When CF4 (Cmc21) is calculated with HSE06+D3, the mean atomic volume is 13.8 Å³/atom. In the lab, CF4 (C2/c) shows a volume of 13.32 Å³/atom (diffraction).
We ran HSE06 on Sr3TaN3 (Cmcm) and found that its theoretical band gap is 1.69 eV.